DFT results

At the HSE06 level, BiTaNa₂O₆ (#146) shows a computed bandgap of 2.75 eV.
According to LDA, In5AlP6 (P3m1) has a hole conductivity effective mass (directional harmonic mean) of 0.199 m0.
At the r²SCAN+SOC level, ZnBeTe₂ (#31) shows a ΔEf of -0.49 eV/atom.
According to DD-r²SCANH, CrAuO₂ (#63) has a magnetization M of 0.00 μB per atom.
At the r²SCAN+D3(BJ) level, CuS (#59) shows a ρ_calc of 4.711 g/cc, a nearest-neighbor distance averaged over all atoms of 2.280 Å, an a-axis length of 3.742 Å, a unit-cell parameter b of 3.746 Å, a c of 4.809 Å and an average nearest-neighbor distance at the 4-coordinate S site of 2.280 Å. In experiments on CuS (hexagonal, P63/mmc), the density is 4.6 g/cm³ (298 K).
At the DD-r²SCANH level, MgZn3Se3Te (Amm2) (+3% biaxial strain in the (001) plane, other dimensions held) shows a computed minimum direct energy gap of 2.465 eV.
According to PET-OMAD-S+D3(BJ) (machine-learned potential), AlInCuLiTe₂S₂ (#1) has a ΔEf of -0.63 eV/atom.
At the HSE06 level, ThCr2Si2-type Rh₂SrAs₂ (+2.4% uniaxial strain parallel to [001]) shows a computed bandgap of 0.00 eV.
At the SevenNet-l3i5 (machine-learned potential) level, NiZrSi (#74) shows a volume per atom of 14.3 Å³ per atom.
At the SG4 level, CdBe₃Se₂Te₂ (#42) shows an εs of 9.8.
At the r²SCAN+rVV10 level, Zr3S4Se2 (P31m) shows a computed bandgap of 1.07 eV.
At the PBEsol level, Nb5Cr (Cmmm) shows a near-Fermi-level density of states (DOS, window half-width ≈ 0.2 eV) of 1.270 states/eV per atom, an isotropic shear modulus μ (Hill approximation) of 31.26 GPa, a Hill-averaged Young's modulus of 88.90 GPa, a VRH Poisson's ratio of 0.422, an aggregate compressional wave velocity VP of 5.162 km/s and a speed of sound (shear waves, polycrystal) of 1.899 km/s.
According to TM, Pt₈Co (#139) (-0.75% (001) biaxial strain) has a magnetization M of 0.40 μB per atom.
According to PBEsol, Ca₂KRbAs₂ (#99) has an εs of 14.0.
At the r2SCAN level, ZrHfBa₂O₆ (#225) (-1% (001) biaxial strain) shows a computed bandgap of 3.90 eV.
At the LDA level, Mn2CoIn (F-43m) (-1.5% biaxial strain in the (111) plane, other dimensions held) (remark: not the ground state) shows a magnetization M of 1.89 μB per atom. In experiments on unstrained Mn2CoIn (F-43m), the saturation moment per atom is 0.475 μB (polycrystal, 5 K, SQUID).
According to HSE06, MgZrZn (P4/nmm) has a computed bandgap of 0.00 eV.
At the PBEsol level, NiIrSi₂ (#26) shows a compression modulus of 204 GPa.
At the HSE06 level, In2GaAsSb2 (P-4m2) (at 6 GPa) shows a volume per atom of 28.0 Å³ per atom.
According to HSE06, Pb₄SeS₂Te (#65) (remark: doubtful: the cell and its end members may not have kept one structure) has a Pb₄Se₃Te–Pb₄S₃Te mixing energy (Cmmm endmembers as reference) of 19.37 meV per atom.
At the PBEsol level, AuCuPt₂ (#139) shows a directionally averaged resistivity–mean free path product of 8.191 10⁻¹⁶ Ω m², a basal-plane ρλ of 7.860 10⁻¹⁶ Ω m², a product of resistivity and electron mean free path along the c direction of 8.945 10⁻¹⁶ Ω m² and a VRH Poisson's ratio of 0.405.
At the PBEsol+DMFT level, Nb₂Se₅ (#12) shows a largest local d moment surviving at long times in the paramagnet of 0.083 Bohr magnetons, a highest instantaneous on-site magnetic moment of the d electrons of 1.687 Bohr magnetons and a ratio of the quasiparticle effective mass to the band mass of 1.048.
According to r2SCAN, Al₃Co₂Ag (#123) has a volume per atom of 12.9 Å³ per atom.
At the r2SCAN level, hexagonal Y₂O₃ (#164) (remark: without LO-TO splitting) shows a highest-frequency Γ mode without LO–TO splitting of 503 1/cm. As measured, Y2O3 (Ia-3) has a highest zone-centre phonon of 592 cm⁻¹ (powder, Raman).